First-principles data

Crystal  Space group  Case  experimental value  Functional  Remark  Result
ordered Hf$_{0.5}$Zr$_{0.5}$O$_{2}$  Pc  (010) surface plane, 5.0 Å film  -  LDA  -  electron affinity 3.9 eV
zinc silicate-II  -  -  a = 7.007, c = 6.464 Å (diffraction structure refinement)  PBEsol  -  lattice constant a 7.022 Å; lattice constant c 6.426 Å
VWGe$_{2}$Si$_{2}$  P4/mmm  -  -  PET-OMAD-S (machine-learned potential)  -  shear modulus (Hill average) 137.4 GPa; Young's modulus (Hill average) 328.8 GPa; elastic constant C11 303.1 GPa; elastic constant C12 122.7 GPa; elastic constant C13 95.56 GPa; elastic constant C33 393.9 GPa
HfTiO4  C2/m  (100) surface, 15.1 Å film  HfTiO4 (orthorhombic, Pbcn): optical gap 3.42 eV (nanostructure, nanocrystalline sputtered film, allowed indirect transition, optical transmission)  LDA  -  calculated band gap 2.0 eV
RuCu$_{2}$Al$_{6}$  P-3m1  Ru-site Pd (PdRu), 1 in 4  -  MACE-MPA-0 (machine-learned potential)  -  substitution energy -0.8 eV
BiSc3Se2Te4  -  sheet  -  PBE  doubtful  ionization energy 5.7 eV
Co$_{2}$AgCu  Cm  -  -  SevenNet-0 (machine-learned potential)  doubtful: it relaxed to a cell whose proportions differ from the given one's by over 8%  shear modulus (Hill average) 29.70 GPa; Young's modulus (Hill average) 82.90 GPa; Poisson's ratio (Hill average) 0.396; longitudinal speed of sound in a polycrystal 4.331 km/s; transverse speed of sound in a polycrystal 1.800 km/s; elastic Debye temperature 257.2 K
Nb2C  P-3m1  neutral Nb vacancy, 27-atom cell, C-rich  -  PBE  -  formation energy 3.7 eV
orthorhombic PtSi  Pnma  (010) surface, 3.6 Å film  -  AM05  -  density of states within about 0.2 eV of the Fermi level 0.584 states/eV per atom
Cr3Si  Fm-3m  (110) surface, 6.0 Å film  -  PBEsol  doubtful  surface energy 2.7 J/m2
rutile-type zirconium dioxide  P4$_{2}$/mnm  (001) surface plane, 6.5 Å film  ZrO2 (monoclinic, P21/c): mean surface energy 1.9 J/m² (surface enthalpy, derived from calorimetric data)  rigid-ion Morse (force field)  -  surface energy 2.9 J/m2
Ru (ruthenium)  -  substitutional Au impurity (AuRu), 2.78% Au  -  LDA  -  density of states within about 0.4 eV of the Fermi level 0.795 states/eV per atom
GeSi4  C2/m  (100) surface, 5.6 Å film, hydrogen-capped  -  PBE  -  surface energy relative to the bulk and H2 molecules 0.251 J/m²
ordered Zr$_{0.5}$Ti$_{0.5}$O$_{2}$  I-4m2  -  -  r2SCAN  -  energy of mixing from TiO2 and ZrO2 in the I41/amd structure 31.95 meV/atom
MnP-type PdGe  Pnma  (010) surface, 7.1 Å film  -  optB88-vdW  -  work function 4.6 eV
CuGaO$_{2}$ (copper gallium oxide)  R3m  -  -  LDA  -  density of states within about 0.2 eV of the Fermi level 0.375 states/eV per atom